DFT results

C14H8S2 (P21/c) by HSE06+D3(BJ) => bulk modulus 11 GPa
HfO4Ti (Cmmm) by hybrid DFT (HSE06) => bulk modulus 240 GPa [experimental value: HfO4Ti (columbite-type (alpha-PbO2), disordered cations, Pbcn): bulk modulus = 147 GPa (ceramic, 300 K, high-pressure x-ray diffraction)]
Pb4Sc5 (C2/m) by PET-MAD-S 1.6 (machine-learned potential) => bulk modulus 58 GPa
Ba2Sc2O5 (P21/c) by SevenNet-l3i5 (machine-learned potential) => bulk modulus 59 GPa